{"compound": "LuSnF7", "space_group": "P2_1/c", "method": "r²SCAN", "cell volume per atom [Å³ per atom]": 14.1}
{"compound": "LuF3 (lutetium trifluoride)", "space_group": "P-3c1", "system": "(10-11) surface plane", "method": "r²SCAN", "surface formation energy [J m-2]": 0.77}
{"compound": "Na4O(SO4)", "space_group": "P21", "method": "HSE06", "calculated band gap [eV]": 3.89}
{"compound": "Mg4TeSe3", "space_group": "P4/nmm", "method": "G0W0@r²SCAN (with r²SCAN's spin-orbit coupling added)", "calculated lowest direct G₀W₀ quasiparticle gap including SOC [eV]": 2.63, "calculated ΔEg (direct minus fundamental, SOC-corrected G0W0) [eV]": 0.18}
{"compound": "Ca15ZnO16", "space_group": "F-43m", "method": "r²SCAN0", "calculated band gap [eV]": 6.59}
{"compound": "CsYSc4Zr2N8", "space_group": "R-3m", "method": "r²SCAN, harmonic", "lowest optical phonon frequency ω_opt(Γ) in r2SCAN (< 0 if imaginary) [cm-1]": 45, "r2SCAN wavenumber of the highest optical mode at Γ excluding the non-analytical term [cm-1]": 632, "r²SCAN minimum phonon frequency (negative if imaginary, otherwise set to 0) [cm-1]": 0, "upper limit of the r2SCAN phonon spectrum [cm-1]": 651, "average phonon frequency (r2SCAN) [cm-1]": 340, "first phonon band gap edge ratio from r2SCAN (upper/lower, 1 when there is no gap)": 1}
{"compound": "Zn4Ge5P6Te", "space_group": "F-43m", "method": "r²SCAN", "crystallographic density Dx [g/cm³]": 4.59, "formation energy with respect to competing phases [meV per atom]": 58, "cohesive energy per atom [eV atom⁻¹]": 3.22}
{"compound": "K2Zn2O3", "space_group": "P21/c", "method": "HSE06", "calculated smallest direct gap [eV]": 3.15}
{"compound": "Bi2OS2", "space_group": "P4/nmm", "method": "HSE06+D3", "magnetization M [μ_B/atom]": 0.00}
{"compound": "Ba12LaLu22AgO48", "space_group": "Pm", "method": "r²SCAN", "cell volume per atom [Å³ per atom]": 15.1}
{"compound": "Co2FeGa", "space_group": "Fm-3m", "method": "r²SCAN", "magnetization M [μ_B/atom]": 1.29, "observed": "net moment 1.26 μB/atom"}
{"compound": "LiCa2Mg2AlN4", "space_group": "P-1", "method": "r²SCAN", "magnetization M [μ_B/atom]": 0.00}
{"compound": "LiCrSiO4", "space_group": "P4_122", "system": "element: Li, temperature: 1000, vacancies: 4", "method": "PET-OMat, by classical dynamics", "remark": "perhaps an upper limit", "log₁₀ D*(Li) (value or upper bound, 1000 K, 4% Li vacancies, uMLIP MD) [cm²/s]": -5.96}
{"compound": "TlSiAsO6", "space_group": "P312", "method": "HSE06", "calculated smallest direct gap [eV]": 3.42, "bandgap calculated with spin–orbit coupling (SOC) [eV]": 3.00}
{"compound": "marcasite-type ruthenium dinitride(110) surface", "method": "r²SCAN", "surface formation energy [J m-2]": 1.38}
{"compound": "BaNb2O4", "space_group": "Pbcm", "method": "r²SCAN", "crystallographic density Dx [g/cm³]": 6.42, "formation energy with respect to competing phases [meV per atom]": 44, "cohesive energy per atom [eV atom⁻¹]": 6.60}
{"compound": "NaNbS6(021) surface", "space_group": "Cmcm", "method": "r²SCAN", "remark": "perhaps lowered by a distortion", "surface formation energy [J m-2]": 0.05}
{"compound": "Rb2Si4O9(10-10) surface", "space_group": "P6_3/m", "method": "band alignment in G0W0 (on r²SCAN's bands)", "ionisation potential of the most stable crystal face from one-shot GW [eV]": 8.16, "EA (G0W0, most stable surface) [eV]": -0.19}
{"compound": "La2SnSb2Se3", "space_group": "P4/nmm", "method": "GGA-PBEsol", "E_form [eV atom⁻¹]": -1.26}
{"compound": "Ni11Ir24Sb", "space_group": "Pmmm", "method": "r²SCAN", "crystallographic density Dx [g/cm³]": 18.65, "formation energy with respect to competing phases [meV per atom]": 72, "cohesive energy per atom [eV atom⁻¹]": 6.20, "D(EF) [per eV per atom]": 1.05}
{"compound": "Lu2RuAl", "space_group": "Fm-3m", "system": "(311) surface", "method": "r²SCAN", "surface formation energy [J m-2]": 1.47}
{"compound": "LuFeCo", "space_group": "Imma", "method": "r²SCAN", "crystallographic density Dx [g/cm³]": 10.52, "formation energy with respect to competing phases [meV per atom]": -5, "cohesive energy per atom [eV atom⁻¹]": 4.76, "D(EF) [per eV per atom]": 0.49}
{"compound": "UZr2C3", "space_group": "C2/m", "method": "r²SCAN", "magnetization M [μ_B/atom]": 0.00}
{"compound": "LiBaN", "space_group": "P4_2/mmc", "system": "Va_N^0 center", "method": "r²SCAN", "change in net spin moment caused by a single vacancy [μB]": 0.00}
{"compound": "SrMoN2", "space_group": "P6_3/mmc", "method": "r²SCAN", "magnetization M [μ_B/atom]": 0.00}
{"compound": "Si3Te2O12(01-15) surface", "space_group": "R-3", "method": "r²SCAN", "remark": "may be polar", "surface formation energy [J m-2]": 1.34}
{"compound": "ZrNiSi(101) surface", "space_group": "Pnma", "method": "RPBE", "RPBE molecular adsorption energy of N2 [eV]": -0.74}
{"compound": "Ba4HfTi3O12", "space_group": "I4mm", "method": "G0W0@r²SCAN", "calculated Eg^G₀W₀ [eV]": 3.87}
{"compound": "Li7TlAg32F40(001) surface", "space_group": "P4", "method": "r²SCAN", "remark": "may be polar", "surface formation energy [J m-2]": 0.33}
{"compound": "Pt8Pb(101) surface", "space_group": "I4/mmm", "method": "r²SCAN", "surface formation energy [J m-2]": 1.40}
{"compound": "Y4CoAu3Pb4", "space_group": "P-43m", "method": "r²SCAN", "E_form [eV atom⁻¹]": -0.69}
{"compound": "Mg6VMn3Fe5H30", "space_group": "P1", "method": "HSE06", "calculated band gap [eV]": 2.22}